First-principles data

r²SCAN run on InN (space group F-43m) finished: volume = 15.7 Å³ per atom; vs expt.: InN (P63mc): volume 15.39 Å³/atom (diffraction)
GGA-PBEsol run on KIn₃P₂Te₂ (space group P4̄m2) (remark: doubtful: the gap is so narrow that the bands may be inverted) finished: hole mass (harmonic mean over directions) = 0.872 m_e
PET-OMat-S (machine-learned potential) run on NbCr₃C₄ (space group Pm3̄m) finished: shear modulus (Hill average) = 116.7 GPa, Young's modulus (Hill average) = 287.0 GPa, elastic constant C11 = 404.8 GPa, elastic constant C12 = 63.51 GPa, elastic constant C44 = 90.06 GPa, Poisson's ratio (Hill average) = 0.230
rev-vdW-DF2 run on InBiSb₂S₃Te₃ (space group Pm) (remark: doubtful) finished: onset of strong absorption (10 per μm) = 1.007 eV
r²SCAN run on D022 niobium trialuminide (space group I4/mmm), +2.25% [100]/[001] shear strain finished: density of states within about 0.2 eV of the Fermi level = 0.147 states/eV per atom, energy relative to the unstrained cell = 2.871 meV/atom, shear stress = 2.598 GPa
r²SCAN run on V5Te4 (space group I4/m), at 3 GPa (remark: doubtful) finished: lattice constant a = 10.03 Å, lattice constant c = 3.905 Å, density = 6.468 g/cm³, mean distance to the nearest neighbour = 2.770 Å, shortest distance from V to its first shell of neighbours = 2.765 Å, longest distance from V to its first shell of neighbours = 2.845 Å
rSCAN run on Pb3HgSSe3 (space group Cm) (remark: doubtful: it includes the strain energy of another functional's geometry) finished: formation energy = -0.53 eV per atom
HSE12s run on W₂MoCo₂Ni₇ (space group C2/m), (010) plane strained biaxially by -1.5% finished: density of states within about 0.4 eV of the Fermi level = 0.635 states/eV per atom
r²SCAN run on TlRbLa₂O₄ (space group P6̄m2) finished: electron effective mass = 0.99 electron masses
GGA-PBEsol run on Mg2Hg5STe6 (space group Cm) finished: formation energy = -0.34 eV per atom
r²SCAN run on alpha-niobium dioxide, (001) plane strained biaxially by -0.5% finished: volume = 11.7 Å³ per atom; vs expt.: unstrained NbO2 (I41/a): volume 11.72 Å³/atom (diffraction)
CAM-B3LYP run on CaY₂O₄ (space group Fd3̄m) finished: calculated band gap = 8.92 eV